Calculated properties

When a silver-on-magnesium substitution (AgMg) in MgIn2Se4 in R-3m (1 in 4) is calculated with r2SCAN+rVV10 (remark: doubtful: it includes the strain energy of another functional's geometry), the substitution energy is 3.32 eV. When SrCaTi2O6 (100) in I-42m (5.4 Å film) is calculated with GGA-PBEsol, the ionization energy is 5.67 eV. We ran GGA-PBEsol on HfZrN2 in C2/m and found that its density of states within about 0.4 eV of the Fermi level is 0.311 states/eV per atom. When a neutral O vacancy (4-fold site) in ScLaBiFeO6 in R3 (30-atom cell, from the pure elements) is calculated with r2SCAN+rVV10 (remark: not the ground state; doubtful: it includes the strain energy of another functional's geometry), the formation energy is 5.01 eV. We ran GGA-PBE on Sb substituting for Se in CdZn3S3Se in Cm (under +1.6% of biaxial strain in the (001) plane (on the ordered crystal's own axes), 1 in 4) and found that its substitution energy is 2.29 eV. When fluorite CdF2 is calculated with LDA, the volume is 12.3 Å³ per atom. Measurements on it find a volume of 13.03 Å³/atom (diffraction). We ran r²SCAN on Hf substituting for Ti in a sheet of TiSe2 (1 in 12) and found that its electron affinity is 5.42 eV. We ran PET-MAD-S 1.6 (machine-learned potential) on Y4P2SeS2 in P-42m and found that its formation energy is -1.57 eV per atom. We ran GGA-PBE on MgY2NiCu in Cmmm and found that its density of states within about 0.4 eV of the Fermi level is 0.809 states/eV per atom. We ran LDA on a (10-10)-oriented surface of sudburyite (PdSb) (14.1 Å film) and found that its density of states within about 0.2 eV of the Fermi level is 0.534 states/eV per atom. When a manganese-on-nickel substitution (MnNi) (next to 3 Ag, 1 Cu, 6 Ni and 4 Sn) in Ni4AgCuSn2 in R-3m (25% Mn) is calculated with GGA-PBE, the density of states within about 0.4 eV of the Fermi level is 0.636 states/eV per atom, the spin polarisation near the Fermi level is -22.06 %, the net spin moment of the cell is 3.753 μB and the largest spin moment on one atom is 3.452 μB. We ran HSE on cubic diamond (C) and found that its calculated widest gap near the Fermi level is 5.365 eV and its calculated gap between filled and empty levels is 5.365 eV. Measurements on it find a band gap of 5.5 eV (diamond, 298 K). We ran GGA-PBE on a neutral Ta interstitial in TaWMo2S8 in Pmm2 (24-atom cell) and found that its density of states within about 0.4 eV of the Fermi level is 0.259 states/eV per atom. We ran GGA-PBEsol on the (100) surface of FeB-type TiSi in Pnma (13.1 Å film) (remark: doubtful: it includes the strain energy of another functional's geometry) and found that its surface energy is 2.55 J/m². We ran GGA-PBE on Te substituting for As in SrZn2As2 in P-3m1 (1 in 12) and found that its lattice constant a is 4.326 Å, its lattice constant c is 7.293 Å, its mean distance from the doped site to its 4 nearest neighbours is 2.867 Å and its change in volume per atom is 2.844 %. We ran GGA-PBE on a neutral yttrium-on-scandium antisite defect (YSc) (site 2 of 3) in YSc2N3 in P4/mmm (48-atom cell, from the pure elements) (remark: doubtful: it includes the strain energy of another functional's geometry) and found that its formation energy is 0.66 eV.